First-principles data

## cinnabar-type HgSe
optB86b-vdW results
crystallographic density Dx: 8.79 g/cm³
energy above the convex hull of competing phases: -119 meV per atom
experiment: HgSe (F-43m): density 8.25 g/cm³ (300 K)

## Ba2InO3Cl (P4/nmm)
HSE06 results
calculated electronic band gap: 3.48 eV

## YCuOSe (R-3m)
r2SCAN+rVV10 results
calculated Eg^dir: 0.46 eV
experiment: YCuOSe (P4/nmm): optical gap 2.58 eV (polycrystal, bulk sample)

## double perovskite Ca2CoTeO6
a test of r2SCAN+U's magnetic order (no splitting calculated) results
HSE06-calculated average altermagnetic (AM) splitting of opposite-spin bands: 0.000 eV

## Mg3N2 (R-3c)
HSE06 results
calculated Eg^dir: 2.31 eV
experiment: Mg3N2 (Ia-3): band gap 2.8 eV

## Ag2Se (R-3)
HSE06 results
calculated Eg^dir: 1.14 eV
experiment: Ag2Se (β, orthorhombic, P212121): band gap 0.15 eV (bulk)

## KNaSnSb2 (I-4m2)
r2SCAN+rVV10 results
cell volume per atom: 32.3 Å³/atom

## CoWO2F4 (C2)
PBE results
formation energy: -2.19 eV per atom

## Ca2AlVO6 (R-3)
r2SCAN+U results
crystallographic density Dx: 4.11 g/cm³
energy above the convex hull of competing phases: 47 meV per atom

## K2HgSnTe4 (I-42m)
HSE06 results
calculated Eg^dir: 1.58 eV
crystallographic density Dx: 5.31 g/cm³
energy above the convex hull of competing phases: -8 meV per atom

## monoclinic ZnSiO3 pyroxene
r²SCAN results
crystallographic density Dx: 4.23 g/cm³
cohesive energy per atom: 5.40 eV per atom
experiment: ZnSiO3 (amorphous): density 3.86 g/cm³ (glass)

## CsHg2I5 (R3)
r2SCAN+rVV10 results
cell volume per atom: 43.3 Å³/atom